With r²SCAN, we obtain for LiTiPtIn in F$\bar{4}$3m a bulk modulus B of 134 GPa. Calculations on GaO in Aea2 with DD-r2SCANH with spin-orbit coupling yield a DD-r2SCANH minimum direct gap minus fundamental gap of 0.00 eV. Calculations on MgBeTi$_{2}$V$_{2}$O$_{8}$ in Cmc2$_{1}$ with r2SCAN+U yield a computed VBM–CBM gap of 1.00 eV. When Ca5Ge3 (I4/mcm) is measured, the volume is 27.69 Å³/atom (diffraction). With PBEsol, we obtain for Ca5Ge3 in I4/mcm an atomic volume of 26.6 Å3/atom.